Computed values

## face-centered cubic elemental ruthenium, vanadium substitutional, 1 in 27
GGA-PBEsol results
a: 3.765 Å
average bond length at the dopant site (12 nearest neighbors): 2.654 Å
ΔV_atom/V_atom: -0.078 %

## monoclinic Na3Ag2Cl5 [#12], point defect O_Cl (site 1 of 3), 1 in 15
GGA-PBE results
a: 6.949 Å
b: 4.014 Å
unit cell dimension c: 15.99 Å
average bond length at the dopant site (6 nearest neighbors): 2.592 Å
ΔV_atom/V_atom: -2.693 %

## Ir3Ge7-type trimolybdenum heptaantimonide, point defect Pb_Sb (7-fold site), 1 in 28
GGA-PBE results
a: 9.675 Å
average bond length at the dopant site (7 nearest neighbors): 3.044 Å
ΔV_atom/V_atom: 0.506 %

## Ni3In2S2 [R-3m], Cd substituting for In (6-fold site), 1 in 8
GGA-PBE results
a: 5.419 Å
unit cell dimension c: 13.72 Å
average bond length at the dopant site (6 nearest neighbors): 2.812 Å
ΔV_atom/V_atom: -0.066 %

## matlockite-type BaFCl [P4/nmm]
r²SCAN results
a: 4.400 Å
unit cell dimension c: 7.230 Å
measured: a = 4.394 Å (PbFCl type)

## Ga3As2Sb [P3m1], Ge substituting for As (site 1 of 2), 1 in 8
GGA-PBEsol results
a: 4.110 Å
unit cell dimension c: 10.16 Å
average bond length at the dopant site (4 nearest neighbors): 2.434 Å
ΔV_atom/V_atom: -0.440 %

## Nb2W2S7Se [Pm]
PBE+D3(BJ) results
a: 5.623 Å
b: 3.241 Å
unit cell dimension c: 12.03 Å
density ρ: 6.489 g/cm^3
mean nearest-neighbour (NN) spacing: 2.430 Å
∠(a, c) of the conventional cell: 90.32 °

## hexagonal W4Mo3N7 [#187], point defect Nb_Mo (site 2 of 2), 16.7% Nb
r²SCAN results
a: 2.868 Å
unit cell dimension c: 20.18 Å
average bond length at the dopant site (6 nearest neighbors): 2.226 Å
ΔV_atom/V_atom: 0.446 %

## thortveitite (scandium pyrosilicate)
GGA-PBEsol results
a: 6.479 Å
b: 8.488 Å
unit cell dimension c: 4.695 Å
measured: a = 6.503, b = 8.498, c = 4.682 Å (structure refinement, on the paper's own axes)

## C54-titanium disilicide
GGA-PBE results
a: 4.806 Å
b: 8.268 Å
unit cell dimension c: 8.557 Å
density ρ: 4.065 g/cm^3
mean nearest-neighbour (NN) spacing: 2.541 Å
shortest interatomic distance d_min: 2.533 Å
measured: a = 4.8, b = 8.268, c = 8.552 Å (diffraction, on the paper's own axes), density 4 g/cm³ (300 K)

## hexagonal LaRu3Si2 [#191], point defect Zr_La, 1 in 9
GGA-PBEsol results
a: 5.603 Å
unit cell dimension c: 3.565 Å
ΔV_atom/V_atom: -1.103 %

## ordered GeSe0.75S0.25, point defect As_S in a sheet, 1 in 4
GGA-PBE results
a: 7.819 Å
b: 8.487 Å
vertical height h between the lowest and highest atoms: 2.863 Å
average bond length at the dopant site (3 nearest neighbors): 2.569 Å
relative change in area per atom: -1.207 %

## tetragonal Pt2CuAl [#123], point defect Ge_Al, 1 in 8
LDA results
a: 3.909 Å
unit cell dimension c: 3.489 Å
average bond length at the dopant site (12 nearest neighbors): 2.681 Å
ΔV_atom/V_atom: 0.391 %

## cubic Cs2TaCl6 [#225]
GGA-PBE results
a: 10.62 Å
density ρ: 3.658 g/cm^3
mean nearest-neighbour (NN) spacing: 2.721 Å
shortest interatomic distance d_min: 2.424 Å
measured: a = 10.271 Å (200 K, diffraction)

## orthorhombic TiMoSi2 [#31]
GGA-PBE results
a: 3.964 Å
b: 6.064 Å
unit cell dimension c: 4.854 Å
density ρ: 5.694 g/cm^3
mean nearest-neighbour (NN) spacing: 2.520 Å
shortest interatomic distance d_min: 2.507 Å

## trigonal CoAgCu2Al6 [#156], point defect Pt_Cu (next to 3 Ag and 8 Al), 1 in 6
GGA-PBEsol results
a: 4.148 Å
unit cell dimension c: 10.07 Å
average bond length at the dopant site (11 nearest neighbors): 2.669 Å
ΔV_atom/V_atom: 0.974 %

## tetragonal SmMn2Si2 [#139], point defect As_Si, 1 in 10
GGA-PBEsol results
a: 3.874 Å
unit cell dimension c: 10.45 Å
average bond length at the dopant site (5 nearest neighbors): 2.434 Å
ΔV_atom/V_atom: 0.246 %

## ScBiSb2Te6, sheet
GGA-PBEsol results
a: 4.214 Å
b: 7.372 Å
vertical height h between the lowest and highest atoms: 7.310 Å

## Mo2SSe3 [P3m1]
PBE+D3(BJ) results
a: 3.244 Å
unit cell dimension c: 25.12 Å

## TaNbCN [P3m1]
GGA-PBEsol results
a: 3.010 Å
unit cell dimension c: 5.445 Å

## Bi2Te3-type In2Te3 [R-3m]
PBE+D3(BJ) results
a: 4.285 Å
unit cell dimension c: 28.28 Å
density ρ: 6.784 g/cm^3
mean nearest-neighbour (NN) spacing: 2.951 Å
mean interlayer d-spacing: 9.425 Å
measured: a = 4.27, c = 29.65 Å (tetradymite type, high-pressure phase); In2Te3 (sphalerite, F-43m): density 5.8 g/cm³ (high-temperature form)

## BiSb3Se4Te2, point defect I_Se (site 4 of 4) in a sheet, 1 in 8
GGA-PBEsol results
a: 4.217 Å
b: 7.206 Å
vertical height h between the lowest and highest atoms: 7.465 Å
average bond length at the dopant site (3 nearest neighbors): 3.193 Å
relative change in area per atom: 4.209 %

## InAlPSb [R3m], As substituting for P, 1 in 7
GGA-PBEsol results
a: 4.227 Å
unit cell dimension c: 21.11 Å
average bond length at the dopant site (4 nearest neighbors): 2.599 Å
ΔV_atom/V_atom: 0.817 %

## Zn2STe [R3m], Se substituting for S, 1 in 7
GGA-PBE results
a: 4.125 Å
unit cell dimension c: 20.21 Å
average bond length at the dopant site (4 nearest neighbors): 2.536 Å
ΔV_atom/V_atom: 0.983 %